First-principles data

Within DFT (PBEsol), Mn₂Fe in C2/c is found to have a cell parameter a of 7.361 Å, a lattice constant b of 4.232 Å, a cell parameter along the c axis of 4.609 Å, a crystal density of 9.053 g/cc, a mean distance to the closest neighbouring atom of 2.365 Å and a lattice angle β of the conventional cell of 122.1 degrees.
Within r2SCAN meta-GGA, SrB₂PtO₆ in R-3 is found to have a cell parameter a of 4.860 Å, a cell parameter along the c axis of 16.91 Å, a crystal density of 5.767 g/cc, a mean distance to the closest neighbouring atom of 1.553 Å, a minimum first-shell coordination distance d_min of B of 1.376 Å and a largest B–ligand distance in the first coordination shell of 1.376 Å.
Within r2SCAN meta-GGA, Cs₂PdS₂ in Immm is found to have a cell parameter a of 3.716 Å, a lattice constant b of 7.561 Å, a cell parameter along the c axis of 10.45 Å, a crystal density of 4.937 g/cc and a mean distance to the closest neighbouring atom of 2.855 Å.
Within r2SCAN meta-GGA, La₂AgIn₃ in P3m1 (P = 1.5 GPa) is found to have a cell parameter a of 4.888 Å, a cell parameter along the c axis of 7.876 Å, a crystal density of 7.439 g/cc and a mean distance to the closest neighbouring atom of 3.017 Å.
Within r2SCAN meta-GGA, InGa₄P₃Sb₂ in R3m is found to have a cell parameter a of 4.116 Å, a cell parameter along the c axis of 50.51 Å, a crystal density of 4.908 g/cc, a mean distance to the closest neighbouring atom of 2.465 Å, a minimum first-shell coordination distance d_min of Sb of 2.574 Å and a largest Sb–ligand distance in the first coordination shell of 2.654 Å.
Cd₂Hg₂ZnS₅ in R3m was studied in r2SCAN meta-GGA, where its cell parameter a equals 4.091 Å, its cell parameter along the c axis equals 50.58 Å, its crystal density equals 5.788 g/cc and its mean distance to the closest neighbouring atom equals 2.483 Å.
Within r2SCAN meta-GGA, MnNiF₆ in R-3 is found to have a cell parameter a of 4.904 Å, a cell parameter along the c axis of 13.15 Å, a crystal density of 4.140 g/cc and a mean distance to the closest neighbouring atom of 1.836 Å. When it is measured, a = 4.91, c = 13.17 Å (LiSbF6 type).
Within r2SCAN meta-GGA, Ru₂NiAl₃ in P-3m1 (+1.5% equibiaxial strain in (0001)) is found to have a cell parameter a of 4.228 Å, a cell parameter along the c axis of 5.040 Å, a crystal density of 7.275 g/cc, a mean distance to the closest neighbouring atom of 2.506 Å, a minimum first-shell coordination distance d_min of Ni of 2.520 Å and a largest Ni–ligand distance in the first coordination shell of 2.588 Å.
Within HSE06 hybrid DFT, YAlO₃ (yttrium orthoaluminate) in R-3c (+1.2% equibiaxial strain in (0001)) is found to have a cell parameter a of 5.316 Å, a cell parameter along the c axis of 12.55 Å, a crystal density of 5.317 g/cc, a mean distance to the closest neighbouring atom of 1.971 Å, a minimum first-shell coordination distance d_min of Al of 1.902 Å and a largest Al–ligand distance in the first coordination shell of 1.902 Å. When YAlO3 (orthorhombic, Pnma) is measured, the density is 5.35 g/cm³ (single crystal, undoped).
Within r2SCAN meta-GGA, Pt₃Au₂Cu in P-3m1 (uniaxial [1-100] strain of -1.5%) is found to have a cell parameter a of 2.760 Å, a cell parameter along the c axis of 13.84 Å, a crystal density of 18.77 g/cc, a mean distance to the closest neighbouring atom of 2.688 Å, a minimum first-shell coordination distance d_min of Cu of 2.615 Å and a largest Cu–ligand distance in the first coordination shell of 2.804 Å.
orthorhombic zinc germanium nitride in Pna2₁ was studied in r2SCAN meta-GGA, where its cell parameter a equals 5.447 Å, its lattice constant b equals 6.425 Å, its cell parameter along the c axis equals 5.188 Å, its crystal density equals 6.074 g/cc, its mean distance to the closest neighbouring atom equals 1.898 Å and its minimum first-shell coordination distance d_min of Ge equals 1.852 Å. When it is measured, a = 5.467, b = 6.446, c = 5.191 Å (powder XRD, on the paper's own axes).
Within HSE06 hybrid DFT, Zn5S3Te2 in C2 (+3% uniaxial strain along [010]) is found to have a cell parameter a of 12.61 Å, a lattice constant b of 5.881 Å, a cell parameter along the c axis of 8.932 Å, a crystal density of 4.806 g/cc, a mean distance to the closest neighbouring atom of 2.423 Å and a minimum first-shell coordination distance d_min of Zn of 2.368 Å.